Calculations on BeS2 (space group Pa-3) with DFT-r2SCAN yield a ρ of 2.848 g cm⁻³, a nearest-neighbor distance averaged over all atoms of 2.155 Å, a lattice constant a of 5.546 Å and an average distance from the S site to its first coordination shell of 2.065 Å.
Calculations on Ag₂InScO₄ (space group P-3m1) with DFT-r2SCAN yield a ρ of 6.365 g cm⁻³, a nearest-neighbor distance averaged over all atoms of 2.095 Å, a lattice constant a of 3.251 Å, a c-axis length of 12.53 Å and a mean distance d_avg of the 6 nearest atoms from the Sc site of 2.133 Å.
With DFT-r2SCAN, we obtain for AgHg₂InSe₄ (space group I-42m) a ρ of 6.770 g cm⁻³, a nearest-neighbor distance averaged over all atoms of 2.634 Å, a lattice constant a of 6.166 Å, a c-axis length of 12.12 Å and an average distance between Se and its 4 nearest neighbours of 2.655 Å.
With DFT-PBEsol, we obtain for CdNiOS (space group P4/nmm) a ρ of 6.101 g cm⁻³, a nearest-neighbor distance averaged over all atoms of 2.207 Å, a lattice constant a of 3.716 Å, a c-axis length of 8.641 Å and a mean distance d_avg of the 4 nearest atoms from the Ni site of 1.918 Å.
Calculations on C15 LaCo₂ (space group Fd-3m) with DFT-r2SCAN yield a ρ of 8.650 g cm⁻³, a nearest-neighbor distance averaged over all atoms of 2.742 Å, a lattice constant a of 7.333 Å and a mean distance d_avg of the 6 nearest atoms from the Co site of 2.593 Å. When it is measured, a = 7.449 Å.
Calculations on GdSnAl₃ (space group I4mm) with DFT-PBEsol yield a ρ of 5.519 g cm⁻³, a nearest-neighbor distance averaged over all atoms of 2.733 Å, a lattice constant a of 4.201 Å, a c-axis length of 12.17 Å and a mean distance d_avg of the 5 nearest atoms from the Sn site of 2.790 Å.
With DFT-r2SCAN, we obtain for LuAlO₃ (space group R-3c) a ρ of 8.411 g cm⁻³, a nearest-neighbor distance averaged over all atoms of 1.944 Å, a lattice constant a of 5.225 Å, a c-axis length of 12.52 Å and a mean distance d_avg of the 12 nearest atoms from the Lu site of 2.612 Å. As measured, LuAlO3 (perovskite, Pnma) has a density of 8.34 g/cm³ (single crystal).
Calculations on Zr2TiS2Se4 (space group C2/m) with r²SCAN+D3(BJ) yield a ρ of 4.800 g cm⁻³, a nearest-neighbor distance averaged over all atoms of 2.561 Å, a lattice constant a of 19.09 Å, a b lattice parameter of 3.674 Å, a c-axis length of 6.022 Å and a β (conventional cell) of 90.09 deg.
Calculations on TlAlPAs (space group R3m) with DFT-r2SCAN yield a ρ of 5.596 g cm⁻³, a nearest-neighbor distance averaged over all atoms of 2.444 Å, a lattice constant a of 4.141 Å, a c-axis length of 20.22 Å and a mean distance d_avg of the 4 nearest atoms from the Tl site of 2.605 Å.
Calculations on zinc-blende AlSb (-3.6% isotropic strain within the (001) plane) with DFT-r2SCAN yield a ρ of 4.352 g cm⁻³, a nearest-neighbor distance averaged over all atoms of 2.644 Å, a minimum first-shell distance around Sb of 2.644 Å, a longest Sb bond length in the first coordination shell of 2.644 Å and a strain component in the direction normal to (001) of 3.325 %. Measurements on unstrained AlSb (F-43m) find a density of 4.26 g/cm³ (300 K).
With DFT-r2SCAN, we obtain for Cs4Au2SbAs (space group Amm2) a ρ of 5.862 g cm⁻³, a nearest-neighbor distance averaged over all atoms of 3.118 Å, a lattice constant a of 7.038 Å, a b lattice parameter of 11.45 Å, a c-axis length of 7.893 Å and a mean distance d_avg of the 2 nearest atoms from the As site of 2.493 Å.
With r²SCAN+D3(BJ), we obtain for OI₂ (space group I4₁/amd) a ρ of 5.330 g cm⁻³, a nearest-neighbor distance averaged over all atoms of 2.081 Å, a lattice constant a of 8.481 Å, a c-axis length of 9.349 Å and an average distance from the I site to its first coordination shell of 2.081 Å.
With DFT-PBEsol, we obtain for YCuIn (space group P6₃/mmc) a ρ of 7.113 g cm⁻³, a nearest-neighbor distance averaged over all atoms of 2.807 Å, a lattice constant a of 4.564 Å, a c-axis length of 6.918 Å and a mean distance d_avg of the 14 nearest atoms from the Y site of 3.196 Å.
With DFT-r2SCAN, we obtain for Sr2La2Ag2Se3S3 (space group Cm) a ρ of 5.204 g cm⁻³, a nearest-neighbor distance averaged over all atoms of 2.831 Å, a lattice constant a of 18.27 Å, a b lattice parameter of 4.183 Å, a c-axis length of 8.634 Å and a β (conventional cell) of 104.3 deg.
Calculations on Ti6Zn2C (space group P-62m) with DFT-r2SCAN yield a ρ of 5.388 g cm⁻³, a nearest-neighbor distance averaged over all atoms of 2.477 Å, a lattice constant a of 6.982 Å, a c-axis length of 3.139 Å and a mean distance d_avg of the 9 nearest atoms from the Zn site of 2.694 Å.
With DFT-PBEsol, we obtain for NiCuSn (space group I4/mmm) a ρ of 9.249 g cm⁻³, a nearest-neighbor distance averaged over all atoms of 2.520 Å, a lattice constant a of 3.660 Å, a c-axis length of 12.92 Å and a mean distance d_avg of the 9 nearest atoms from the Ni site of 2.563 Å.
With DFT-PBEsol, we obtain for ilmenite MgTiO₃ a ρ of 3.912 g cm⁻³, a nearest-neighbor distance averaged over all atoms of 1.901 Å, a lattice constant a of 5.050 Å, a c-axis length of 13.85 Å and a mean distance d_avg of the 6 nearest atoms from the Ti site of 1.980 Å. In the lab, MgTiO3 (R-3) shows a density of 3.896 g/cm³ (geikielite, ilmenite type, 299 K, X-ray diffraction) and a = 5.055, c = 13.899 Å (diffraction).
With DFT-r2SCAN, we obtain for ZnBi2TiO6 (space group R3) a ρ of 8.153 g cm⁻³, a nearest-neighbor distance averaged over all atoms of 2.003 Å, a lattice constant a of 5.616 Å, a c-axis length of 14.03 Å and a mean distance d_avg of the 6 nearest atoms from the Ti site of 1.992 Å.
With DFT-PBEsol, we obtain for HfMo (space group Fd-3m) a ρ of 12.96 g cm⁻³, a nearest-neighbor distance averaged over all atoms of 2.837 Å, a lattice constant a of 6.553 Å and a mean distance d_avg of the 8 nearest atoms from the Mo site of 2.837 Å.
Calculations on Lu2ScInN4 (space group P4/mmm) with DFT-r2SCAN yield a ρ of 9.158 g cm⁻³, a nearest-neighbor distance averaged over all atoms of 2.337 Å, a lattice constant a of 4.685 Å, a c-axis length of 4.675 Å and a mean distance d_avg of the 6 nearest atoms from the Lu site of 2.341 Å.
With DFT-r2SCAN, we obtain for Y2AgP2O (space group C2/m) a ρ of 5.393 g cm⁻³, a nearest-neighbor distance averaged over all atoms of 2.328 Å, a lattice constant a of 14.78 Å, a b lattice parameter of 4.063 Å, a c-axis length of 10.37 Å and a β (conventional cell) of 134.0 deg.
Calculations on Rb₂LuScS₄ (space group P-3m1) with DFT-r2SCAN yield a ρ of 4.274 g cm⁻³, a nearest-neighbor distance averaged over all atoms of 2.822 Å, a lattice constant a of 3.911 Å, a c-axis length of 15.22 Å and a mean distance d_avg of the 6 nearest atoms from the Lu site of 2.694 Å.
With DFT-r2SCAN, we obtain for GaAlAs2 (space group P21/m) a ρ of 4.377 g cm⁻³, a nearest-neighbor distance averaged over all atoms of 2.463 Å, a lattice constant a of 6.957 Å, a b lattice parameter of 4.020 Å, a c-axis length of 7.080 Å and a β (conventional cell) of 109.1 deg.
With DFT-r2SCAN, we obtain for TaNbV₁₀ (space group C2/m) a ρ of 7.696 g cm⁻³, a nearest-neighbor distance averaged over all atoms of 2.568 Å, a lattice constant a of 12.93 Å, a b lattice parameter of 4.292 Å, a c-axis length of 7.441 Å and a β (conventional cell) of 125.1 deg.